Calculated properties

As measured, CuLuS2 (Pnma) has a volume of 20.06 Å³/atom (diffraction). At the r²SCAN level, trigonal CuLuS2 (P3m1) shows an average volume per atom of 19 Å3/atom.
At the r²SCAN level, CoNi7Pt13Cu4Au3 (P4mm) (remark: the magnetic order is undecided) shows a net magnetic moment μ of 0.5 μB per atom.
According to GGA-PBEsol, tetragonal Al4Ce (I4/mmm) (remark: the magnetic order is undecided) has a maximum magnetic moment on an individual atom of 0.59 μB, a saturation magnetization of 0.00 T, a magnitude of the spin polarisation of the Fermi-level density of states of 0.00 % and an energy of the lowest non-ferromagnetic order relative to the ferromagnetic state of -2 meV per magnetic atom.
According to r²SCAN, tetragonal Ba4As2Te (I-42d) has an average volume per atom of 37 Å3/atom.
At the r²SCAN level, cubic TiHfRa2O6 (Fm-3m) shows a net magnetic moment μ of 0.0 μB per atom.
At the r²SCAN level, monoclinic Hg2Ag2SiSe3S2 (C2) shows a decomposition energy ΔE_d (compound minus competing phases) of 40 meV/atom.
According to r²SCAN+U, MnTi2O6 (P42/mnm) has an average volume per atom of 10 Å3/atom.
At the the study of doping limits (r²SCAN, against HSE06's band edges) level, orthorhombic ZnSiN2 shows a p-type doping limit above the VBM of 1.44 eV and an n-type doping limit below the CBM of 0.75 eV.
According to r²SCAN, cubic Co2FeMn (Fm-3m) has an rms electron velocity at the Fermi level of 3.26 10⁵ m/s, an ω_p (E ∥ a) of 3.22 eV, a b-axis plasma frequency of 3.22 eV and an ω_p,c of 3.22 eV.
According to r²SCAN, tetragonal Al8ZnPt5Ni5Hf (I-4) has an average volume per atom of 14 Å3/atom.
According to r²SCAN+rVV10, CdZn3S4 (Pmn21) has a ρ of 4.39 g/cm³, a decomposition energy ΔE_d (compound minus competing phases) of 8 meV/atom and a cohesive energy per atom of 3.25 eV per atom.
According to r²SCAN+rVV10, a (11-1)-oriented surface of triclinic Sb2SeBr4 (P1) has a surface energy of 0.2 J/m².
At the r²SCAN level, cubic AlLa3 (Pm-3m) shows an average volume per atom of 31 Å3/atom.
At the r²SCAN level, rhombohedral BeCO3 (R-3c) shows a modulus of elasticity in shear of 69 GPa and a Young's modulus E of 182 GPa.
According to r²SCAN, a (0001)-oriented surface of trigonal Au2V4C3 (P-3m1) (remark: on (0001), next to Au) has a r²SCAN barrier height E_b for dissociative chemisorption of gaseous H2O of 1.75 eV, a r2SCAN activation energy for dissociation of adsorbed H2O of 1.99 eV, a H2O dissociation TS energy (r2SCAN) of 1.75 eV and a r2SCAN energy of H2O fragments coadsorbed on neighboring sites of 1.50 eV.
According to r²SCAN+rVV10, rhombohedral Sc4CsO2N3 (R-3m) has an average volume per atom of 13 Å3/atom.
At the r²SCAN level, a (10-11)-oriented surface of hexagonal Ca4Ba3H12BrCl (P-6) shows a surface energy of 0.5 J/m².
At the r²SCAN level, rhombohedral Ir3ReY2 (R-3m) shows a ρ of 14.42 g/cm³, a decomposition energy ΔE_d (compound minus competing phases) of -14 meV/atom, a cohesive energy per atom of 6.93 eV per atom and a total DOS at the Fermi energy of 0.57 per eV per atom.
According to r²SCAN, hexagonal ScLuO3 (P63cm) has an average volume per atom of 13 Å3/atom.
According to r²SCAN, triclinic In41CuNi18Na (P1) has an average volume per atom of 19 Å3/atom.
At the HSE level, tetragonal SnCd6Se4S4 (P-42m) shows a calculated minimum direct band gap of 1.85 eV.
At the r²SCAN level, cubic Pd6TiGe (Fm-3m) shows an enthalpy of formation of -0.5 eV per atom.
According to r²SCAN, the (11-20) surface of Re3Pt4 (P63/m) has a surface energy of 2.4 J/m².
According to r²SCAN, tetragonal Pt6Mn5Sb5 (I-4) has a calculated energy band gap of 0.0 eV.
According to G0W0 with spin-orbit coupling, monoclinic IrSnBr5 (P21) has a calculated energy band gap of 3.3 eV.
According to r²SCAN+rVV10, tetragonal SnAg2Br4 (I4/mmm) has a ρ of 5.60 g/cm³, a decomposition energy ΔE_d (compound minus competing phases) of 41 meV/atom and a cohesive energy per atom of 2.81 eV per atom.
At the HSEsol level, rhombohedral CsTiO4H3 (R-3m) shows a calculated energy band gap of 6.5 eV.
At the r²SCAN+U level, rhombohedral CrNa2O4 (R-3) shows a modulus of elasticity in shear of 7 GPa and a Young's modulus E of 20 GPa.
According to r²SCAN, tetragonal InPt5Si (P4/mmm) has an average volume per atom of 16 Å3/atom.
According to r²SCAN, monoclinic NbAsO4 (P21/c) has an average volume per atom of 14 Å3/atom.
At the r²SCAN level, tetragonal Sn2AuPd5 (P4/mmm) shows an average volume per atom of 16 Å3/atom.
According to the study of a defect (r²SCAN+rVV10, against HSE06's band edges), Cl_S in monoclinic SnTi5Ag12S18 (P21) has a defect formation energy (DFE) with E_F at the center of the band gap, under defect-favoring growth conditions of 0.20 eV.